DFT results

Task: estimate the GGA-PBEsol result for LiLa2CuO2S2 (P-4m2) ((100)-plane biaxial strain: -1.6%).
Answer: lowest q = 0 optical phonon frequency ν_opt (minus sign if imaginary) 78.56 cm⁻¹, mean electronic dielectric constant ε∞ 6.628 and polarization-averaged long-wavelength refractive index 2.575

Task: estimate the r²SCAN result for KHI2 (I4/mcm).
Answer: cell volume per atom 35.0 Å³/atom

Q: What does HSE give for MoAs2 (P63/mmc)?
A: The lowest q = 0 optical phonon frequency ν_opt (minus sign if imaginary) is 64.14 cm⁻¹.

Q: What does vdW-DF-cx give for PdPtB2 (I-4m2) (at 4.5 GPa)?
A: The DOS near EF (about ±0.2 eV) is 0.169 states/eV per atom and the average vF is 5.856 10⁵ m/s.

Q: What does HSE give for Ca3Ta2O8 (R-3m)?
A: The cell volume per atom is 14.6 Å³/atom.

Q: What does DFT-LDA give for Ga2AlBP4 (Amm2) (-4.5% [010] uniaxial strain, lateral dimensions fixed)?
A: The E_strained − E_unstrained is 24.83 meV/atom and the axial stress under uniaxial loading (tensile positive) is -10.23 GPa.

Task: estimate the GGA-PBEsol result for Mg2Cd2BeSe5 (Imm2).
Answer: average electron effective mass 0.15 m0

Q: What does GGA-PBEsol give for InB2P2Sb (P3m1)?
A: The cell volume per atom is 17.9 Å³/atom.

Task: estimate the MACE-MPA-0 (machine-learned potential) result for Nb2Ru (P-3m1) (remark: without LO-TO splitting).
Answer: ω_max(Γ) 236 cm⁻¹

Task: estimate the PET-MAD-S 1.6 (machine-learned potential) result for BaLuCuSe3 (Cmcm).
Answer: lowest q = 0 optical phonon frequency ν_opt (minus sign if imaginary) 49.69 cm⁻¹

Task: estimate the GGA-PBEsol result for Au2S (Pn-3m) (ε_[111] = -0.8%, uniaxial).
Answer: cell volume per atom 24.0 Å³/atom
As measured, unstrained Au2S (Pn-3m) has a volume of 21.09 Å³/atom (diffraction).

Q: What does r²SCAN give for ordered Mg0.2Cd0.4Zn0.4S (R3m) (remark: without LO-TO splitting)?
A: The ω_max(Γ) is 390 cm⁻¹.